Compound & Space group & Case & Method & Remark & Result & measured \\
\hline
Mn5Ir3Pd4 & P4/mmm & - & r²SCAN & - & largest atomic moment 3.97 μB; magnetisation 0.29 T; size of the spin polarisation at Fermi level 12 %; lead of parallel spins over the best other order -206 meV per magnetic atom & - \\
Sc2Te2Se & #12 & - & r2SCAN+rVV10 & - & density 5.11 g/cm³; energy above competing phases 13 meV/atom; cohesive energy 4.83 eV/atom & - \\
Y3MnO6 & #36 & - & r2SCAN+U & - & energy of formation -3.4 eV/atom & - \\
FePd2 & #65 & - & r²SCAN & - & computed band gap 0.0 eV & - \\
CaMo3P & R3m & - & r²SCAN & - & volume 19 Å³/atom & - \\
ZrMo2O6 & P21/c & - & r²SCAN & - & energy of formation -2.6 eV/atom & - \\
La2PdAg2Bi4 & #99 & - & r2SCAN+rVV10 & - & computed band gap 0.0 eV & - \\
Be2SiON2 & #186 & - & r²SCAN & - & computed band gap 6.1 eV & - \\
Sc2ZrCu & Cmcm & - & r²SCAN & - & volume 21 Å³/atom & - \\
Heusler Co2TiSi & - & (211) slab & r²SCAN & - & work function 3.9 eV & - \\
Th10Hf5TiO32 & #3 & - & r²SCAN & - & energy of formation -4.0 eV/atom & - \\
Mo2O3 & #206 & - & r2SCAN+U & - & energy of formation -1.8 eV/atom & - \\
Ti2SeS2 & #36 & - & r2SCAN+rVV10 & - & density 4.43 g/cm³; energy above competing phases 21 meV/atom; cohesive energy 5.29 eV/atom; states at Fermi level 0.44 per eV per atom & - \\
Mn2MoO6 & #149 & - & r2SCAN+U & - & computed band gap 1.2 eV & - \\
Nb3C & #12 & no spin & r²SCAN & - & energy of formation -0.4 eV/atom & - \\
PbPdSe & #198 & (100) slab & r²SCAN & - & work function 4.5 eV & - \\
K5AgS2 & #140 & - & r²SCAN & - & net moment 0.0 μB/atom & - \\
NaNiO2 & Pna21 & - & r2SCAN+U & - & bulk modulus 77 GPa & NaNiO2 (monoclinic Jahn-Teller distorted layered, C2/m): bulk modulus = 119.6 GPa (290 K, high-pressure neutron powder diffraction) \\
MnAl2 & #15 & (130) slab & r²SCAN & - & surface energy 1.6 J/m2 & - \\
Ni10Re2O17 & P-3 & - & r2SCAN+U & - & net moment 0.0 μB/atom & - \\
V5Si3 & #193 & - & r²SCAN & the magnetic order is undecided & largest atomic moment 0.73 μB; magnetisation 0.21 T; size of the spin polarisation at Fermi level 3 % & - \\
Y2Zr2O2N2I3F & #12 & - & HSE06 & - & computed band gap 2.2 eV & - \\
Nb3NiSi2 & Pmm2 & - & r²SCAN & - & volume 15 Å³/atom & - \\
CuRu2OI6 & #12 & - & r2SCAN+rVV10 & - & volume 28 Å³/atom & - \\